DFT results

CoPt7 (Fm-3m)
functional: SevenNet-0 (machine-learned potential)
incompressibility: 236 GPa

Mn (P63/mmc)
functional: rev-vdW-DF2+SOC
density of states N(E) averaged over approximately EF ± 0.2 eV: 1.228 states/eV per atom

Ag3 K1 Rb2 Sb2 (R-3m), +2% equibiaxial strain in (10-10)
functional: hybrid DFT (HSE06)
calculated Eg^dir: 1.942 eV

Mg2ZnHgSSe3 (Pm), at 1 GPa
functional: hybrid DFT (HSE06)
a-axis lattice constant: 6.720 Å
b-axis lattice constant: 4.125 Å
cell parameter along the c axis: 7.176 Å
density: 4.872 g cm⁻³
average nearest-neighbor distance: 2.463 Å
shortest S nearest-neighbour distance: 2.435 Å

RbGeCl3 (Amm2)
functional: DFT (r2SCAN)
volume per atom: 29.2 Å³ per atom
experiment: RbGeCl3 (P21/m): volume = 30.86 Å³/atom (diffraction)

Ag5 Cu1 Sn2 (Pm), -1% uniaxial deformation along [001]
functional: DFT (LDA)
density of states N(E) averaged over approximately EF ± 0.2 eV: 0.273 states/eV per atom

α-bismuth trioxide, -2% uniaxial deformation along [100]
functional: GW (G0W0@HSE06)
calculated bandgap: 3.56 eV
experiment: unstrained Bi2O3 (α, monoclinic, P21/c): band gap = 2.85 eV

ZrTaV6 (Amm2)
functional: hybrid DFT (HSE06)
calculated bandgap: 0.00 eV

Ni1 Pd3 Pt3 Sn1 (Amm2)
functional: DFT (r2SCAN)
a-axis lattice constant: 3.909 Å
b-axis lattice constant: 7.866 Å
cell parameter along the c axis: 7.880 Å
density: 14.83 g cm⁻³
average nearest-neighbor distance: 2.733 Å

Hf3 S5 Se3 Sn1 (P3m1)
functional: TM
calculated Eg^dir: 1.127 eV

Al3 As6 Ga2 In1 (P3m1), -0.8% uniaxial deformation along [11-20]
functional: AK13
orientationally averaged effective hole mass (harmonic average): 0.377 m_e

CaCu (P63/mmc)
functional: DFT (r2SCAN)
elastic stiffness coefficient c44: 9.34 GPa
Poisson's ratio (Hill): 0.308
aggregate compressional wave velocity VP: 3.914 km s⁻¹
transverse wave speed cT in a polycrystalline solid: 2.061 km s⁻¹
θD from the mean sound velocity: 230.1 K

Fe1 I4 Li1 (P2/m), spins antiparallel between neighbouring (001) planes
functional: rev-vdW-DF2
volume per atom: 30.8 Å³ per atom

Pb2STe (Cmmm)
functional: hybrid DFT (HSE06)
calculated bandgap: 0.79 eV

Be1 Cd5 Se4 Te2 (P3m1)
functional: PET-OMat-S+D3(BJ) (machine-learned potential)
enthalpy of formation: -0.42 eV/atom

Bi1 Pd8 Sn2 (C2/m)
functional: r²SCAN+SOC
remark: doubtful: it includes the strain energy of another functional's geometry
enthalpy of formation: -0.37 eV/atom

Al1 Mo1 (R-3m)
functional: LDA (VWN)
remark: doubtful: it includes the strain energy of another functional's geometry
relative energy vs. the C2/m polymorph: 140.5 meV/atom

Mn1 Ni1 Sn4 (P4/mmm)
functional: WC
remark: not the ground state
calculated bandgap: 0.00 eV

S4 Se2 Sn2 Ti1 (P-3m1)
functional: r²SCAN+D3(BJ)
orientationally averaged effective hole mass (harmonic average): 0.467 m_e

Ir2 Sc4 Tl1 (R-3m)
functional: DFT (r2SCAN)
enthalpy of formation: -0.76 eV/atom

Be4 Te5 Zn1 (R-3m)
functional: OFR2
remark: doubtful: it includes the strain energy of another functional's geometry
enthalpy of formation: 0.02 eV/atom

F6 Li1 N1 Rb2 (Fm-3m)
functional: r²SCAN+rVV10
remark: doubtful
orientationally averaged effective hole mass (harmonic average): 3.581 m_e

Al1 Cr3 N2 (P63/mmc)
functional: PBEsol+SOC
magnetization M: 0.84 μB/atom

Li2ZnBr2I2 (P1), +2% uniaxial strain along [010]
functional: PBEsol+U
calculated bandgap: 3.41 eV

O12 Sn3 Sr1 Ti4 (Amm2), at 12 GPa
functional: DFT (r2SCAN)
a-axis lattice constant: 7.661 Å
b-axis lattice constant: 7.626 Å
cell parameter along the c axis: 7.939 Å
density: 5.923 g cm⁻³
average nearest-neighbor distance: 1.960 Å
shortest Sn nearest-neighbour distance: 2.261 Å

Br8 C10 N2 (P21/c), at 1 GPa
functional: r²SCAN+D3(BJ)-ATM
remark: doubtful
orientationally averaged effective hole mass (harmonic average): 3.063 m_e

La2CAt2 (P-3m1)
functional: OFR2
conduction-band effective mass: 0.56 m_e

Al6 Cu2 Pt1 Ru1 (P3m1)
functional: DFT (r2SCAN)
volume per atom: 15.3 Å³ per atom

Al3 Au1 O6 (P-1), at 6 GPa
functional: hybrid DFT (HSE06)
d_max from Au to its first coordination shell: 1.967 Å
relative volume variation: -2.900 %

Pb2 S3 Sn1 (Pmmn)
functional: SevenNet-0 (machine-learned potential)
relative energy vs. the Immm polymorph: -8.55 meV/atom

Nb2TaMo6 (C2/m), -3% uniaxial strain along [100]
functional: DFT (PBEsol)
volume per atom: 15.8 Å³ per atom

Ru4Co2PtNi (Amm2)
functional: DFT (PBEsol)
lowest optical phonon frequency at Γ (imaginary shown as negative): 103.2 cm-1